Calculated properties

* cubic perovskite caesium magnesium fluoride: GW (G0W0@PBE) calculated lowest direct band-gap energy E_dir 10.50 eV
* ReO3-type tungstic oxide, -2.4% [111] uniaxial strain: GGA-PBE calculated lowest direct band-gap energy E_dir 1.542 eV [measured: unstrained WO3 (P21/c): smallest direct gap 3.5 eV (direct optical gap, photoelectrochemical)]
* Al5InSb6 (space group P31m), +2% biaxial strain in the (0001) plane, other dimensions held: HSE06@PBE calculated lowest direct band-gap energy E_dir 1.242 eV
* Bi₃SbTe₆ (space group Pm, No. 6), under uniaxial strain of +2.4% in the [100] direction, other dimensions fixed: SCAN calculated lowest direct band-gap energy E_dir 0.332 eV
* InGa₂AlO₆ (space group R3, No. 146), [0001], [112̄0] shear strain component = +3.38%: SCAN calculated lowest direct band-gap energy E_dir 3.481 eV
* scheelite-type calcium molybdenum oxide: SCAN calculated lowest direct band-gap energy E_dir 3.741 eV [measured: band gap 3.79 eV (tetragonal scheelite, powder, UV-vis diffuse reflectance)]
* Ba₂LaAg₅Se₆ (space group C2/m, No. 12): HSE06@PBE calculated lowest direct band-gap energy E_dir 2.163 eV
* MgSnO2 (space group P4mm): PBE+D3(BJ) calculated lowest direct band-gap energy E_dir 1.929 eV